DFT results

r2SCAN meta-GGA predicts that Ru4NiAl5 [C2/m] (-1.5% uniaxial strain along [010]) has a longest distance from Al to its first shell of neighbours of 3.039 Å and a mean transverse strain of 0.393 %.
PBEsol+SOC predicts that Ti2TaAl [P4/mmm, no. 123] has a calculated band gap of 0.00 eV.
PET-OMat-S (machine-learned potential) gives CsFeF6 [R-3, no. 148] a bulk modulus of 12 GPa.
DFT (PBEsol) predicts that Sr2PtAuIn12 [I4/mmm, no. 139] has a density of states within about 0.4 eV of the Fermi level of 0.318 states/eV per atom.
SCAN gives Ag3NbSe3Te [R3m, no. 160] a hole mass (harmonic mean over directions) of 0.596 m_e.
SOGGA gives Hf11Ru [Immm, no. 71] a volume of 20.6 Å³/atom.
DFT-LDA predicts that FeIr6Cu [P4/mmm] (remark: doubtful) has a volume of 13.1 Å³/atom.
optPBE-vdW predicts that Co2Cu2Ni [P-1, no. 2] (P-1 order with 50% unlike pairs) has a net magnetic moment of 0.68 μB/atom.
r2SCAN meta-GGA predicts that ZnPb4Se4Te [I4mm] has a mean electron effective mass of 0.23 m_e.
SevenNet-l3i5 (machine-learned potential) gives Sc3Au2In [P4/mmm, no. 123] an elastic constant C44 of 29.38 GPa, a Poisson's ratio (Hill average) of 0.382, a longitudinal speed of sound in a polycrystal of 3.631 km/s, a transverse speed of sound in a polycrystal of 1.585 km/s and an elastic Debye temperature of 193.2 K.
DFT (PBEsol) gives Hf4Cr2IrRh [P4/mmm, no. 123] a net magnetic moment of 0.21 μB/atom.
HSE06 hybrid DFT predicts that Ti3Nb3Pd2 [R32, no. 155] has a calculated band gap of 0.00 eV.
DFT (PBEsol) gives W3MoCu2Co10 [P4/mmm, no. 123] (at 7.5 GPa) a volume of 11.1 Å³/atom.
MACE-MPA-0 (machine-learned potential) gives Pt3Mg7 [Im-3m, no. 229] a lowest optical phonon at the zone centre (negative if imaginary) of -39.33 cm⁻¹.
DFT-LDA predicts that Co5Ni [Cmmm] has a net magnetic moment of 1.42 μB/atom.
PET-OMat-S (machine-learned potential) gives Ag2In2S3Te [C2] a bulk modulus of 46 GPa.
HSE06 hybrid DFT gives BaGa2Se4 [Cccm, no. 66] (+0.75% biaxial strain in the (010) plane) a calculated band gap of 2.85 eV.
r2SCAN+D3(BJ) predicts that Be2Br3I [Cm] has a formation energy of -1.20 eV/atom.
GFN1-xTB (tight binding) predicts that In3Al3P4As2 [P3m1, no. 156] (+3% biaxial strain in the (0001) plane, other dimensions held) has an energy relative to the unstrained cell of 18.50 meV/atom and a mean in-plane stress, positive in tension of 3.925 GPa.
When TiO2 (anatase, I41/amd) is measured, the smallest direct gap is 3.98 eV (experiment quoted from earlier work). evGW0@r2SCAN predicts that TiO2 [P63/mmc, no. 194] has a calculated smallest direct gap of 6.475 eV.
rev-vdW-DF2 gives C6NH6Br3 [P21/m] (-3% biaxial strain in the (001) plane) a hole mass (harmonic mean over directions) of 1.521 m_e.
WC gives K2Au [P6/mmm] a volume of 32.1 Å³/atom.
r2SCAN meta-GGA predicts that U2Rh2Ga [P4/mbm, no. 127] has a density of states within about 0.2 eV of the Fermi level of 1.111 states/eV per atom, a spin polarisation near the Fermi level of 48.17 % and a largest spin moment on one atom of 1.961 μB.
rev-vdW-DF2 gives In7GaTe3Se5 [P3m1, no. 156] (at 4.5 GPa) a volume of 28.0 Å³/atom.
r2SCAN meta-GGA predicts that NiRuCu3 [Imm2] (+3.38% shear strain between [010] and [100]) has a mean distance to the nearest neighbour of 2.491 Å, a shortest distance from Cu to its first shell of neighbours of 2.479 Å and a longest distance from Cu to its first shell of neighbours of 2.645 Å.
HSE06 hybrid DFT predicts that ScCuAlSn [Pmmm] (remark: without LO-TO splitting) has a highest zone-center phonon frequency of 310 cm-1.
GW (G₀W₀@r2SCAN) predicts that Ca3CdO4 [Pmmm] has a calculated band gap of 3.87 eV.
MN12-SX predicts that ThSi2-type YSi2 has a density of states within about 0.2 eV of the Fermi level of 0.321 states/eV per atom.
HSE06 hybrid DFT predicts that Nb2Au4Cd3 [P-3m1] has a density of states within about 0.2 eV of the Fermi level of 0.411 states/eV per atom.
Experimentally, MnO (manganosite, Fm-3m) has a refractive index of 2.16 (red light). DFT (PBEsol) gives MnO [P63mc, no. 186] a reflectance at 589 nm of 11.94 %, a refractive index at 589 nm of 1.832, an extinction coefficient at 589 nm of 0.550, a refractive index at 193 nm of 2.186 and an extinction coefficient at 193 nm of 1.685.
r2SCAN+rVV10 predicts that Cu3Si [Fm-3m, no. 225] has a density of states within about 0.2 eV of the Fermi level of 0.212 states/eV per atom and a mean Fermi velocity of 11.41 10⁵ m/s.
DFT-LDA predicts that C14H24N2NiO15P4 [C2/c, no. 15] has a calculated band gap of 1.47 eV.